Simulation summary

At the MACE-MPA-0 (machine-learned potential) level, rock-salt GeSe (Fm-3m) (at 2 GPa) shows a mean atomic volume of 22.0 A^3/atom. As measured, GeSe (Pnma) at ambient pressure has a volume of 22.57 Å³/atom (diffraction).